1. BaScO2F in #123: r²SCAN+rVV10 elastic modulus C44 66.01 GPa, ν_H 0.244, longitudinal sound velocity v_l (polycrystalline) 6.714 km s⁻¹, aggregate shear-wave velocity V_S 3.904 km s⁻¹, Debye temperature (elastic) 530.6 K
2. WSSe in #8, free-standing 2D crystal, number of layers: 1: LDA CBM effective mass 0.27 mₑ
3. CdSiCTe in #160, Al-for-Cd substitution (AlCd), 1-in-7 replacement: LDA (remark: doubtful: it includes the strain energy of another functional's geometry) substitution energy -2.04 eV
4. MgHgZnTe3(11-20) slab in #156, 9.0 Å thick film: PBE+D3 theoretical E_g 1.45 eV
5. CdSnPAs in R3m, (11-20) surface, 8.5 Å film: PBEsol theoretical E_g 0.49 eV
6. WGeSi(100) slab in #107, 6.6 Å thick film: PET-MAD-S 1.6 (machine-learned potential) specific surface energy 2.45 J m⁻²
7. BaMn2P2, (101) surface slab, around 7 Å in thickness: PBEsol lattice constant a 3.764 Å, lattice parameter b 13.19 Å, avg. NN distance r_NN 2.417 Å, z_max − z_min of the atomic positions 6.041 Å
8. Rh2CdSn in #225, neutral Cd vacancy (VCd), 32-site supercell, all Δμ = 0 relative to the elemental phases: PBEsol formation energy 0.84 eV
9. Fe6PtAu in #123: r²SCAN+rVV10 DOS near E_F (about ±0.4 eV) 0.833 states/eV per atom, electron spin polarization in an energy window around E_F -69.87 %, largest local magnetic moment (spin contribution) 2.989 μ_B
10. 1T-TaS2, free-standing 2D crystal, number of layers: 1: LDA work function 5.30 eV [experimental value: TaS2 (P-3m1): work function 5.2 eV]
11. Mo3Se5S, free-standing 2D crystal: Stillinger-Weber (force field) (remark: doubtful: the cell and its end members may not have kept one structure) mixing energy relative to isostructural MoS2 and MoSe2 sheets 5.779 meV per atom
12. ordered Mg0.75Cd0.25Cu2 in #115, neutral Cu vacancy (VCu) (site 1 of 2), 24-atom supercell: PBEsol DOS near E_F (about ±0.4 eV) 0.366 states/eV per atom
13. α-LiGaO2(11-20) slab, 5.8 Å thick film: LDA E_vac − E_VBM 6.28 eV
14. TaW2N3 in #187, neutral W vacancy (VW), 24-site supercell, all Δμ = 0 relative to the elemental phases: PBEsol (remark: doubtful: it includes the strain energy of another functional's geometry) formation energy -1.22 eV
15. Pb3SeTe2(10-10) slab in #164, 11.8 Å thick film: PBE electron affinity (EA) 4.09 eV
16. alpha-cristobalite SiO2 in #92, Sb-for-Si substitution (SbSi), 1-in-8 replacement: LDA (remark: doubtful: it includes the strain energy of another functional's geometry) substitution energy 6.83 eV
17. delafossite PtCoO2: PBEsol mean atomic volume 10.1 Å³ per atom
18. 1T-SnSe2, free-standing 2D crystal, number of layers: 1: PET-OMat-S+D3(BJ) (machine-learned potential) energy of cleavage 0.36 J m⁻²
19. In2Ga2AlP5 in #8: GFN1-xTB (tight binding) modulus of rigidity (Hill average) 34.33 GPa, E_Hill 88.78 GPa
20. Mg4PdZn in C2/m: PBEsol theoretical E_g 0.00 eV
21. Heusler LiAg2Sn, neutral Li-on-Ag antisite (LiAg), 32-atom supercell: PBEsol DOS near E_F (about ±0.4 eV) 0.223 states/eV per atom
22. Pd2GeSi in Pmn21, (100) surface, 5.2 Å film: PET-OMAD-S (machine-learned potential) specific surface energy 1.36 J m⁻²
23. ZrCo6Si5Ge in #183: PET-OMat-S (machine-learned potential) compression modulus 194 GPa
24. ordered GaP0.5As0.5(11-20) slab in #156, 4.0 Å thick film: HSE06@PBE theoretical smallest direct gap 2.607 eV [experimental value: GaP0.5As0.5 (alloy, F-43m): smallest direct gap 2.04 eV (polycrystal, 1e+17 carriers per cm³, 300 K, electroreflectance)]
25. SnSi11 in #146, neutral Si vacancy (VSi) (site 2 of 7), 24-atom simulation cell, Si-rich chemical potentials: LDA formation energy 3.05 eV
26. Re3Te2Se2Br in #2, free-standing 2D crystal, 2 ML: HSE06@PBE theoretical smallest direct gap 1.506 eV
27. Cu2O in Pn-3m, F substituting for O, 1 in 8: PBE (remark: doubtful) total spin moment per cell 0.087 μ_B, largest local magnetic moment (spin contribution) 0.003 μ_B
28. Sn2S3Te in P3m1, neutral Sn-on-S antisite (site 2 of 3), 24-atom cell, from the pure elements: PBE+D3(BJ) formation energy 1.03 eV
29. Ti2NbN3(110) slab in #139, 4.3 Å thick film: LDA (remark: doubtful: it includes the strain energy of another functional's geometry) specific surface energy 1.79 J m⁻²
30. AsSbSeTe2 in #160, free-standing 2D crystal, number of layers: 1: HSE06@PBE E_vac − E_VBM 4.96 eV
31. Sb2Te3 in R-3m, sheet, 1 layer: MACE-MPA-0+D3(BJ) (machine-learned potential) energy of cleavage 0.51 J m⁻²
32. LiAg3H4F8 in #166: PBEsol CBM effective mass 0.60 mₑ